First-principles data

Pb3Zr2TiO9 [Amm2] (pressurized to 6 GPa) was studied in PBE, where its largest O–ligand distance in the first coordination shell equals 2.132 angstrom and its volume strain εV equals -4.639 %.
spinel silicon nitride was studied in PBEsol (remark: without LO-TO splitting), where its highest phonon wavenumber at q = 0 (without LO–TO splitting) equals 954 cm⁻¹. As measured, Si3N4 (beta, P63/m) has a highest zone-centre phonon of 1045 cm⁻¹ (ceramic, 300 K, micro-Raman).